First-principles data

rev-vdW-DF2 predicts that NbMoS2Se2 (P-6m2, No. 187) has a ΔHf of -0.95 eV per atom.

PBEsol gives AuAsP2O7 (C2, No. 5) a ΔHf of -1.53 eV per atom.

PBEsol gives CsCuI3 (P6_3/mmc, No. 194) a ΔHf of -0.85 eV per atom.

PBEsol gives TiRuP (P-62m, No. 189) a ΔHf of -1.09 eV per atom.

LDA predicts that Ga3As2Sb (P3m1, No. 156) (remark: doubtful: it includes the strain energy of another functional's geometry) has a ΔHf of -0.22 eV per atom.

MACE-MPA-0 (machine-learned potential) predicts that InAg3O2 (Pmma) has a ΔHf of -0.28 eV per atom.

LDA predicts that Co3NiGeSi3 (Pm, No. 6) (remark: doubtful: it includes the strain energy of another functional's geometry) has a ΔHf of -0.56 eV per atom.

PBEsol predicts that CaPbHf2O6 (Pmm2, No. 25) has a ΔHf of -2.93 eV per atom.

PBEsol predicts that CdZnO2 (P-4m2, No. 115) has a ΔHf of -1.23 eV per atom.

SCAN gives TlAlPAs (P3m1, No. 156) (remark: doubtful: it includes the strain energy of another functional's geometry) a ΔHf of -0.20 eV per atom.

MACE-MPA-0 (machine-learned potential) gives BaCO3 (C2/m, No. 12) a ΔHf of -2.42 eV per atom. As measured, BaCO3 (Pnma) has a formation enthalpy of -1218.8 kJ/mol, or -2.5264 eV/atom (298 K).

PBEsol predicts that TiCu (P3m1, No. 156) has a ΔHf of 0.10 eV per atom. Experimentally, TiCu (P4/nmm) has a formation enthalpy of -19.2 kJ/mol, or -0.0995 eV/atom (powder, high-temperature calorimetry).